Computed values

Task: estimate the MACE-MPA-0 (machine-learned potential) result for YAlN2 in P4/mmm (on the lattice of YScN2).
Answer: lowest zone-center optical phonon frequency (negative if imaginary) -403.1 cm^-1

Q: What does RPBE+D3 give for AlSb in F-43m, no. 216?
A: The atomic volume is 30 Å³ per atom.
In the lab, it shows a volume of 28.86 Å³/atom (diffraction).

Task: estimate the AM05 result for TiMoRu2 in P4/mmm, no. 123.
Answer: atomic volume 14 Å³ per atom

Task: estimate the PBEsol result for Mn3WSb4 in P2/m.
Answer: net magnetic moment μ 1.0 μ_B/atom

Q: What does CHGNet 0.3.0 (machine-learned potential) give for H2PbAlO2F3 in P-1 (+2.4% biaxial strain in the (001) plane)?
A: The strain energy per atom is 3.021 meV atom⁻¹ and the half-trace of the in-plane stress tensor (compression negative) is 1.675 GPa.

Q: What does vdW-DF-cx give for m-ZrO2 (under biaxial strain of -3% in the (001) plane)?
A: The m_e* is 1.91 m₀.

Q: What does r2SCAN give for Ba3BPO7 in P63mc, no. 186?
A: The m_e* is 0.67 m₀.

Task: estimate the optB88-vdW result for a free-standing 2D crystal of ordered W0.5Mo0.5S2.
Answer: calculated direct band gap 1.710 eV